[DFT (r2SCAN)] hexagonal Os4Hf9Si in P6_3/mmc (remark: the crystal is unstable): energy released on F2 uptake = 10.52 eV per molecule
[DFT (r2SCAN)] cubic perovskite HgRbF3: V/N = 18.7 Å^3/atom; vs experimental value: volume 17.86 Å³/atom (diffraction)
[DFT (r2SCAN)] tetragonal VTa4Sb4 in I4/m: V/N = 20.7 Å^3/atom
[DFT (r2SCAN)] Cs2AgV2O7 in Imm2: maximum local moment m_max = 0.41 μ_B, net magnetization = 0.00 T
[r²SCAN+U+rVV10] tetragonal MnCl2 in P4_2/mnm: V/N = 22.4 Å^3/atom
[HSEsol] monoclinic Ac7K4Cl25 in Pm: calculated energy gap = 5.84 eV
[r²SCAN+U] Rb7Mn2F11 in I4/mmm: formation enthalpy = -2.96 eV/atom
[PBEsol+U] tetragonal U4K3O12 in P4mm: I_IR of the most intense line = 7719 km/mol per formula unit, total integrated infrared absorption intensity per unit volume = 98.59 km/mol per Å³, fraction of the total IR intensity in the strongest line = 25 %, highest Γ-point phonon frequency without LO–TO splitting = 792 1/cm
[r²SCANh] trigonal Cs2TeO3 in P-3: net spin moment = 0.00 μB/atom
[r²SCANh] tetragonal Zn2Mg3As2Te2 in P-4m2: net spin moment = 0.00 μB/atom
[DFT (r2SCAN)] tetragonal BiTlPd4Lu2 in P4/mmm: formation enthalpy = -0.71 eV/atom
[RPBE against the same mixture] KGe3NbO9 in P-6c2, compare: mixture: RPBE energy relative to the mixture of competing phases = -108 meV atom⁻¹